DFT results

rev-vdW-DF2 run on beta-tin monosulfide (No. 63) finished: average volume per atom = 24.1 Å^3/atom [measured: SnS (Pnma): volume = 24.54 Å³/atom (diffraction)]
WC run on Fe3CoPt2 (P3m1) finished: magnetic moment = 1.72 μB/atom
PBE run on SnPbCl4, free-standing 2D crystal finished: mean 2D Young's modulus = 16.19 N/m
PBE+D3(BJ) run on trigonal ordered WSe0.5Te1.5 (No. 156), -2.4% biaxial strain in the (0001) plane finished: lowest zone-center optical phonon frequency (negative if imaginary) = 29.13 cm⁻¹
PBEsol run on monoclinic SnHfGe4Si2O16 (No. 12), +1.5% shear strain between [001] and [010] finished: effective mass of electrons = 0.31 m_e
PBE run on hcp rhenium finished: elastic modulus C33 = 678.8 GPa, elastic modulus C44 = 163.2 GPa, Poisson's ratio (Voigt–Reuss–Hill average) = 0.295, aggregate compressional wave velocity VP = 5.418 km/s, transverse elastic wave velocity in the polycrystal = 2.924 km/s, Debye temperature ΘD from the average sound velocity = 395.5 K [measured: C33 = 717 GPa (hexagonal, single crystal, 293 K, ultrasonic), C44 = 161 GPa (single crystal), Poisson's ratio = 0.26 (hexagonal, polycrystal, derived from measured elastic moduli), longitudinal speed of sound = 5.3 km/s (polycrystal), transverse speed of sound = 2.89 km/s (polycrystal), Debye temperature = 415 K (calorimetric, low-temperature specific heat)]
PBE run on orthorhombic CuK2As (No. 63) finished: average volume per atom = 28.8 Å^3/atom
PBEsol run on Ti2AlGaO6 (R3), -1.5% biaxial strain in the (0001) plane finished: cell parameter a = 4.949 Å, cell length c = 13.72 Å, density = 4.939 g/cm³, avg. NN distance rNN = 1.910 Å, minimum first-shell distance around O = 1.865 Å, distance from O to its farthest first-shell neighbor = 2.123 Å
PBE+D3(BJ) run on rhombohedral Sc2SeTe2 (No. 166) finished: average volume per atom = 25.9 Å^3/atom
PET-OMAD-S (machine-learned potential) run on GaBP2 (R3m), +2% biaxial strain in the (0001) plane finished: E_strain = 8.718 meV atom⁻¹, average in-plane stress (tensile positive) = 4.274 GPa
PBE run on cubic Fe3Mo3N (No. 227), -3% uniaxial strain along [110] (remark: not the ground state; doubtful: the cells may be in different spin or electronic states, so their differences needn't come from the stated change) finished: average DOS within approximately ±0.4 eV of the Fermi level = 1.019 states/eV per atom, spin polarization P close to the Fermi level = 2.52 %, largest local spin magnetic moment μ_spin = 1.454 μB, E_strain = 7.209 meV atom⁻¹
optB86b-vdW run on orthorhombic NiPdGe2 (No. 31) finished: average DOS within approximately ±0.2 eV of the Fermi level = 0.290 states/eV per atom
PBEsol run on monoclinic Al5InN6 (No. 8), -0.5% uniaxial strain along [100] finished: average volume per atom = 11.2 Å^3/atom
vdW-DF-cx run on monoclinic Ni5CoIr2Si8 (No. 6), at 6 GPa finished: average DOS within approximately ±0.4 eV of the Fermi level = 0.314 states/eV per atom
PBEsol run on orthorhombic ordered In0.5Al0.5BP2 (No. 38), +2% uniaxial strain along [001] finished: distance from B to its farthest first-shell neighbor = 2.087 Å, avg. transverse strain εT = -0.576 %
SevenNet-l3i5 (machine-learned potential) run on rhombohedral ordered PtGe0.25Si0.75 (No. 146), on the lattice of Co4GeSi3 finished: lowest zone-center optical phonon frequency (negative if imaginary) = 80.33 cm⁻¹
PBEsol run on cubic bismuth scandate (No. 221), on the lattice of BiRuO3 finished: avg. NN distance rNN = 2.127 Å, mean Sc-site bond distance (CN = 6) = 1.964 Å
RPBE run on orthorhombic ordered W0.5Mo0.5O3 (No. 38) (remark: doubtful: it includes the strain energy of another functional's geometry) finished: heat of formation = -1.90 eV per atom
PBEsol run on Zn2SnO4 (Pbam), +1% biaxial strain in the (001) plane (remark: doubtful) finished: mh* (harmonic average over directions) = 4.149 m_e
LAK run on tetragonal ordered Sc0.25In0.25Al0.5N (No. 82), +2% biaxial strain in the (001) plane finished: calculated electronic band gap = 3.07 eV
LDA run on L12 Pt3In (Pm-3m), -0.8% biaxial strain in the (111) plane finished: D(EF) = 0.778 states/eV per atom, average electron speed at the Fermi level = 3.945 10⁵ m/s, E_strain = 2.540 meV atom⁻¹, average in-plane stress (tensile positive) = -3.317 GPa
LDA run on 2H-tungsten ditelluride finished: elastic modulus C33 = 76.34 GPa, elastic modulus C44 = 30.31 GPa, Poisson's ratio (Voigt–Reuss–Hill average) = 0.194
PBE run on rhombohedral Al2In3NSb4 (No. 160) finished: average DOS within approximately ±0.2 eV of the Fermi level = 0.110 states/eV per atom
PET-OMAD-S (machine-learned potential) run on rhombohedral Zr2CN (No. 166) finished: average volume per atom = 12.2 Å^3/atom
RPBE run on Be (P63/mmc), at 16 GPa finished: average DOS within approximately ±0.2 eV of the Fermi level = 0.046 states/eV per atom
HSEsol run on orthorhombic SnTiPb2O6 (No. 25) finished: calculated electronic band gap = 3.02 eV
PBE run on cubic NiMoSi (No. 216) finished: magnetic moment = 0.48 μB/atom
rev-vdW-DF2 run on monoclinic ordered GeS0.5Se0.25Te0.25 (No. 6) finished: heat of formation = -0.25 eV per atom
r2SCAN run on Cu2ScAlO4 (C2/m), +1% uniaxial strain along [010] finished: cell parameter a = 11.44 Å, unit-cell parameter b = 3.060 Å, cell length c = 5.288 Å, density = 4.771 g/cm³, avg. NN distance rNN = 1.881 Å, minimum first-shell distance around Cu = 1.843 Å
SevenNet-0 (machine-learned potential) run on orthorhombic PdPtFe2 (No. 47) finished: bulk elastic modulus = 132 GPa
PBEsol+D3(BJ) run on ordered In0.5Ga0.5S0.5Se0.5, free-standing 2D crystal, +2% uniaxial strain along a shortest lattice vector, other dimensions held (remark: doubtful) finished: VBM depth below vacuum = 5.76 eV
rVV10 run on Ga2AlIn3Se6, free-standing 2D crystal, +2.4% biaxial strain in its plane (remark: doubtful) finished: electron affinity = 5.04 eV